Calculations on ZnAl2O4 spinel [Fd-3m] (-0.75% uniaxial strain along [111]) with rigid-ion Morse (force field) yield a volume of 9.3 Å³/atom. In experiments on unstrained ZnAl2O4 (Fd-3m), the volume is 9.44 Å³/atom (diffraction).

With GGA-PBEsol, we obtain for Ir3Ge [I4/mcm] an elastic stiffness coefficient c33 of 499.4 GPa, an elastic stiffness coefficient c44 of 112.5 GPa, a frequency of the highest optical mode at Γ in the computed cell of 292.2 1/cm, a Poisson's ratio from the Hill-averaged bulk and shear moduli of 0.324, a polycrystalline longitudinal elastic wave velocity v_l of 5.005 km/s and a polycrystalline transverse sound velocity of 2.555 km/s.

With GGA-PBEsol, we obtain for ordered Cs0.5K0.5Se3At [R3, #146] (remark: doubtful) a reciprocal of the direction-averaged inverse hole effective mass of 5.776 m₀.

Calculations on beryllium monosulfide [P63/mmc, #194] with HSE06+BSE yield a refractive index at λ = 589 nm from the Bethe–Salpeter equation of 3.124.

Calculations on Ag2ZnSiTe4 [I-42m] with GGA-PBEsol yield a volume of 29.1 Å³/atom.

Calculations on LaMgNi2 [R-3m, #166] with HSE yield a volume of 19.4 Å³/atom.

With HSE, we obtain for BeMg3Te4 [Cm, #8] (under uniaxial strain of -1.5% in the [010] direction) a theoretical minimum direct energy gap of 3.067 eV.

With HSE, we obtain for Ba3NSn [Pm-3m, #221] a DOS near E_F (about ±0.2 eV) of 1.276 states/eV per atom.